Computed values

1. Li5GaN4 in I-4m2: DFT-r2SCAN shear modulus 59 GPa, Young's modulus 145 GPa
2. AsFeLi in I-4m2: DFT-r2SCAN volume 16.4 Å³/atom [measured: AsFeLi (P4/nmm): volume = 14.94 Å³/atom (100 K, diffraction)]
3. BiO4V in Pbcn, temperature: 300: DFT-HSE06 lattice thermal conductivity in its best direction at 300 K by the Boltzmann equation in HSE06 1.57 W/(m K), mean lattice thermal conductivity with one isotope of each element at 300 K by the Boltzmann equation in HSE06 1.20 W/(m K), share of the heat-carrying phonons' scattering that is by four-phonon collisions at 300 K by the Boltzmann equation in HSE06 24.0 %, free path beyond which half of the heat is carried at 300 K by the Boltzmann equation in HSE06 0.8 nm, lattice thermal conductivity along a at 300 K by the Boltzmann equation in HSE06 1.57 W/(m K), lattice thermal conductivity along b at 300 K by the Boltzmann equation in HSE06 1.36 W/(m K) [measured: BiO4V (C2/c): thermal conductivity = 1.74 W/(m K) (polycrystal, 96% dense, 295 K, laser flash diffusivity with DSC heat capacity)]
4. Nd2Sn2O7 in Fd-3m: DFT-r2SCAN density 7.08 g/cm³, energy above competing phases -123 meV/atom
5. Al3AuLa in I4mm, element: Au: PBEsol, harmonic root-mean-square displacement of Au along one axis at 298 K by PBEsol 0.084 Å
6. Sc6Te9Zr in P-31m: DFT-PBEsol bulk modulus 54 GPa
7. Ge2Os in C2/m: DFT-r2SCAN shear modulus 120 GPa, Young's modulus 294 GPa
8. Hf4MoOScTc2 in P4/mmm: DFT-r2SCAN shear modulus 71 GPa, Young's modulus 187 GPa
9. X2-Y2SiO5 in C2/c: DFT-r2SCAN density 4.43 g/cm³, energy above competing phases -36 meV/atom, cohesive energy 7.04 eV/atom [measured: density = 4.54 g/cm³]
10. BeGa4S7 in C2: a fit to the RPA's screening (on r2SCAN's bands) inverse range of the screening 1.27 Å⁻¹
11. GeO2 in Pn-3m: B3LYP volume 11.0 Å³/atom [measured: GeO2 (P42/mnm): volume = 9.22 Å³/atom (diffraction)]
12. O4Ti3 in Cmc21: r2SCAN+U formation energy -2.99 eV/atom
13. (C2H6)(CH4)(HCl)2(PBrF2) in P-1, (100)-oriented surface, another termination: r2SCAN+rVV10 (remark: perhaps lowered by a distortion) surface energy 0.07 J/m2
14. AlAsSeZn in R3m: DFT-r2SCAN bulk modulus 70 GPa
15. Hf2HgO12SnSr3Ti in P1, temperature: 300: Boltzmann equation in PET-MAD, on a structure that the potential relaxed and DFT didn't share of the lattice thermal conductivity that is tunnelling between modes at 300 K by the Boltzmann equation in a learned potential 37.52 %, share of the heat-carrying phonons' scattering that is by four-phonon collisions at 300 K by the Boltzmann equation in a learned potential 9.5 %, free path beyond which half of the heat is carried at 300 K by the Boltzmann equation in a learned potential 2.9 nm, lattice thermal conductivity along a at 300 K by the Boltzmann equation in a learned potential 1.77 W/(m K), lattice thermal conductivity along b at 300 K by the Boltzmann equation in a learned potential 1.91 W/(m K), lattice thermal conductivity along c at 300 K by the Boltzmann equation in a learned potential 1.64 W/(m K)
16. AlNaS3Zn in Pmn21: DFT-r2SCAN (remark: without LO-TO splitting) highest zone-center phonon 494 cm-1
17. ordered Cd0.2Zn0.8O in P-4m2: DFT-HSE06 formation energy -1.41 eV/atom
18. Ag2MgSnTe4 in I-4, temperature: 300: Boltzmann equation in PET-MAD, on a structure that the potential relaxed and DFT didn't share of the lattice thermal conductivity that is tunnelling between modes at 300 K by the Boltzmann equation in a learned potential 5.31 %, share of the heat-carrying phonons' scattering that is by four-phonon collisions at 300 K by the Boltzmann equation in a learned potential 23.3 %, free path beyond which half of the heat is carried at 300 K by the Boltzmann equation in a learned potential 68.1 nm, lattice thermal conductivity along a at 300 K by the Boltzmann equation in a learned potential 1.34 W/(m K), lattice thermal conductivity along b at 300 K by the Boltzmann equation in a learned potential 1.34 W/(m K), lattice thermal conductivity along c at 300 K by the Boltzmann equation in a learned potential 1.28 W/(m K)
19. Bi2PbSe4 in R-3m, (0001)-oriented surface: r2SCAN+rVV10 surface energy 0.15 J/m2
20. ScSiTe in P-3m1, spin-orbit: if heavy: the Boltzmann equation for a metal (r2SCAN, scaled by Ziman's formula, with PBEsol's spin-orbit correction) phonon-limited resistivity at 77 K by Ziman's formula in r2SCAN, with any correction for spin-orbit coupling 6.52 μΩ cm
21. CoGeNb2O8 in C2/m: r2SCAN+U formation energy -2.43 eV/atom
22. BaBiKO7U in P21/m, (100)-oriented surface: DFT-r2SCAN (remark: may be polar) surface energy 0.67 J/m2
23. Li2NaSn in Fm-3m: r2SCAN, for the best-conducting or the mean polarisation energy of the lowest plasmon for the best-conducting or the mean polarisation 1.96 eV
24. LiSi3As3 in Pbam: r2SCAN+rVV10 bulk modulus 38 GPa
25. Ag2Co2InO12P3 in C2/c: r2SCAN+U magnetic moment 0.00 μB/atom
26. PtSnSe in P213, temperature: 300: Boltzmann equation in PET-MAD, on a structure that the potential relaxed and DFT didn't mean lattice thermal conductivity at 300 K by the Boltzmann equation in a learned potential 10.93 W/(m K), lattice thermal conductivity in its best direction at 300 K by the Boltzmann equation in a learned potential 10.93 W/(m K), lattice thermal conductivity in its worst direction at 300 K by the Boltzmann equation in a learned potential 10.93 W/(m K), ratio of the best direction's lattice thermal conductivity to the worst's at 300 K by the Boltzmann equation in a learned potential 1.00, mean lattice thermal conductivity with one isotope of each element at 300 K by the Boltzmann equation in a learned potential 11.15 W/(m K), mean width of the phonons, as a share of their frequency, at 300 K by the Boltzmann equation in a learned potential 0.45 %
27. ZnSi6P2 in I41/amd: DFT-r2SCAN density 2.78 g/cm³, energy above competing phases 39 meV/atom, cohesive energy 4.17 eV/atom
28. CsCuPSe3 in P21/c: DFT-r2SCAN volume 29.3 Å³/atom
29. Ge3Y2 in Immm: r2SCAN, for the best-conducting or the mean polarisation energy of the lowest plasmon for the best-conducting or the mean polarisation 15.19 eV
30. AlBi3O6 in Cmc21: r2SCANh, of the electrons alone, at long wavelengths birefringence 0.077, refractive index 2.239
31. Sc2CuN in P4/nmm: DFT-PBEsol resistivity at 300 K of a square wire 8 nm wide 24.6 μΩ cm
32. delafossite AlAuO2 in R-3m: DFT-r2SCAN shear modulus 77 GPa, Young's modulus 205 GPa